Calculated properties

GFN1-xTB (tight binding) predicts that zinc-blende indium phosphide (+2% biaxial strain in the (001) plane) (remark: without LO-TO splitting) has a maximum zone-center phonon frequency (no LO-TO splitting) of 325 1/cm. Experimentally, InP (F-43m) has a highest zone-centre phonon of 304 cm⁻¹ (at room temperature, by Raman scattering, on a single crystal). PET-OMat-S (machine-learned potential) predicts that monoclinic Ru3NiGeSi3 (Pm) (remark: without LO-TO splitting) has a maximum zone-center phonon frequency (no LO-TO splitting) of 428 1/cm. MS2 predicts that a sheet of PtTe2 (remark: without LO-TO splitting) has a maximum zone-center phonon frequency (no LO-TO splitting) of 189 1/cm. GGA-PBEsol predicts that half-Heusler HfNiSi (+2.25% uniaxial strain along [001]) (remark: without LO-TO splitting) has a maximum zone-center phonon frequency (no LO-TO splitting) of 313 1/cm. GGA-PBE predicts that Pb4Se3S (Pm-3m) (remark: without LO-TO splitting) has a maximum zone-center phonon frequency (no LO-TO splitting) of 88 1/cm. MACE-MPA-0 (machine-learned potential) predicts that rhombohedral Y2Ga3N5 (R-3m) (remark: without LO-TO splitting) has a maximum zone-center phonon frequency (no LO-TO splitting) of 549 1/cm. GGA-PBE gives tetragonal ordered KBr0.5I0.5 (P4/mmm) (remark: without LO-TO splitting) a maximum zone-center phonon frequency (no LO-TO splitting) of 121 1/cm. GGA-PBE gives InScO3 (R32) (remark: without LO-TO splitting) a maximum zone-center phonon frequency (no LO-TO splitting) of 592 1/cm.